{"compound": "NaSeO₄", "space_group": "P-1", "method": "WC", "remark": "doubtful: it includes the strain energy of another functional's geometry", "enthalpy of formation [eV/atom]": -0.92}
{"compound": "UKF₆", "space_group": "R-3", "method": "DFT-HSE06", "remark": "doubtful", "bulk modulus K [GPa]": 10}
{"compound": "Ni₂CoSi₃", "space_group": "P4/mmm", "method": "OFR2", "enthalpy of formation [eV/atom]": -0.30}
{"compound": "SnAl₂ZnN₄", "space_group": "I-42m", "method": "optPBE-vdW", "θD^el [K]": 606.1}
{"compound": "NbTa₂ZrHfC₅", "space_group": "Imm2", "system": "(001)-plane biaxial strain: -1.5%", "method": "PET-OMAD-S (machine-learned potential)", "cell volume per atom [Å³ per atom]": 11.3}
{"compound": "AlIn₂P₃", "space_group": "C2/m", "system": "(001)-plane biaxial strain: +0.75%", "method": "DFT-r2SCAN", "DOS within ~0.2 eV of EF [states/eV per atom]": 0.303, "ΔE vs. the undeformed cell [meV/atom]": 0.807, "average in-plane normal stress (+ tensile, − compressive) [GPa]": 0.836}
{"compound": "Bi₂Hg₃S₂Cl₈", "space_group": "C2/m", "system": "(100)-plane biaxial strain: +0.8%", "method": "r²SCAN+D3(BJ)", "cell volume per atom [Å³ per atom]": 26.9, "measured": "unstrained Bi2Hg3S2Cl8 (C2/m): volume 26.40 Å³/atom (293 K, diffraction)"}
{"compound": "VTiO₄", "space_group": "Pmc2₁", "system": "in the unit cell of NbVO₄", "method": "DFT-r2SCAN", "magnetization M [μB/atom]": 0.17}
{"compound": "GaFe₂C", "space_group": "P-6m2", "system": "(10-10)-plane biaxial strain: -3%", "method": "PBEsol+DMFT", "largest persistent d-electron local moment in the paramagnet [Bohr magnetons]": 0.643, "maximum instantaneous local moment of a d shell [Bohr magnetons]": 1.802, "ratio of the quasiparticle effective mass to the band mass": 1.893}
{"compound": "Mo₄SSe₃Te₄", "space_group": "Cm", "system": "at a pressure of 8 GPa", "method": "r²SCAN+rVV10", "cell volume per atom [Å³ per atom]": 20.3}
{"compound": "InCa₂", "space_group": "Cmc2₁", "method": "r²SCAN+rVV10", "remark": "doubtful: it includes the strain energy of another functional's geometry", "ΔE relative to P-62m [meV/atom]": 111.6}
{"compound": "Rb2AgLuF6", "space_group": "Fm-3m", "method": "rSCAN", "directionally averaged hole effective mass (harmonic mean) [m_0]": 2.325}
{"compound": "InLi₂ICl₂", "space_group": "I-42m", "method": "DFT (LDA)", "remark": "doubtful", "directionally averaged hole effective mass (harmonic mean) [m_0]": 1.170}
{"compound": "ZnB2O4", "space_group": "I4/m", "method": "MACE-MPA-0 (machine-learned potential)", "softest optical mode frequency at q = 0 (negative if unstable) [cm⁻¹]": 155.7}
{"compound": "Y₅AsSe₄", "space_group": "Immm", "method": "DFT-PBEsol", "cell volume per atom [Å³ per atom]": 23.2}
{"compound": "Sb₄SSeTe₄", "space_group": "Cm", "method": "DFT (LDA)", "calculated minimum direct energy gap [eV]": 0.374}